With GGA-PBEsol, we obtain for MoCrO6 (Amm2) (-0.75% biaxial strain in the (001) plane) a me* of 0.87 m_e.
With r2SCAN+D3(BJ), we obtain for PI3 (P63) a me* of 1.31 m_e.
With r²SCAN, we obtain for Ta3NbO10 (Pm) (under biaxial strain of +3.6% in the (001) plane, other dimensions fixed) a me* of 1.28 m_e.
With GGA-PBE, we obtain for HfTiSe4 (I41/amd) a me* of 0.70 m_e.
Calculations on Na2TaNbO6 (R-3) (under uniaxial strain of -1% in the [0001] direction) with DFT-LDA (remark: doubtful: the result may have an error that comes from the set-up or the analysis) yield a me* of 0.45 m_e.
Calculations on Ge4SSe3 (Pm) (biaxial ε∥ = +1%, (001) plane) with rev-vdW-DF2 yield a me* of 0.25 m_e.
With GGA-PBE, we obtain for Ba2TiSnO6 (Pmm2) a me* of 0.36 m_e.
Calculations on MnO (R-3m) (-1.5% biaxial strain in the (0001) plane) with r²SCAN yield a me* of 0.33 m_e.
With PBE+D4, we obtain for an atomically thin sheet of Bi2Te2S (isotropic in-plane strain of +2%) a me* of 0.09 m_e.
With r²SCAN, we obtain for ZrGeO4 (I-4m2) (at 4 GPa) a me* of 0.60 m_e.
Calculations on Pb2HfTiO6 (P4mm) with LAK (remark: doubtful) yield a me* of 1.16 m_e.
Calculations on Pb2BiTaO6 (Amm2) with DFT-LDA yield a me* of 0.50 m_e.
Calculations on LuAlO3 (R32) (on the lattice of ScAlO3) with r²SCAN yield a me* of 0.54 m_e.
Calculations on GaBAsSb (R3m) with GGA-PBE (remark: doubtful) yield a me* of 0.32 m_e.
Calculations on LaBiAl2O6 (I-42m) (under uniaxial strain of +0.75% in the [100] direction) with GGA-PBEsol yield a me* of 0.30 m_e.
With DFT-LDA, we obtain for PbSc2B2O7 (R32) (remark: doubtful) a me* of 1.92 m_e.
With GGA-PBEsol, we obtain for In3Al3P4As2 (Cm) (biaxial ε∥ = -0.8%, (010) plane) a me* of 0.28 m_e.
With GGA-PBE, we obtain for m-hafnium dioxide (under uniaxial strain of -3% in the [010] direction) a me* of 2.53 m_e.
Calculations on Na3AlCSe (Ima2) (biaxial ε∥ = +1%, (001) plane) with WC yield a me* of 0.17 m_e.
With TASK, we obtain for trilithium vanadate (Pmn21) (at a pressure of 12 GPa) (remark: doubtful) a me* of 3.90 m_e.
Calculations on Mn2SnMoO7 (Cm) (biaxial ε∥ = +2%, (001) plane) with DFT-LDA (remark: doubtful) yield a me* of 1.64 m_e.
Calculations on Lu2YSc3O9 (P3m1) (biaxial ε∥ = -1.5%, (0001) plane) with r²SCAN yield a me* of 1.32 m_e.
With GGA-PBEsol, we obtain for cubic strontium titanium oxide (Pm-3m) (biaxial ε∥ = +2%, (001) plane) a me* of 0.57 m_e. Measurements on SrTiO3 (Pm-3m) find an electron mass of 1.5 mₑ (a cyclotron mass, at a low temperature, by quantum oscillations, on electron-doped single crystals).
With PBE+D3(BJ), we obtain for Sn4S7Se (Cm) (biaxial ε∥ = +3%, (100) plane) (remark: doubtful) a me* of 0.39 m_e.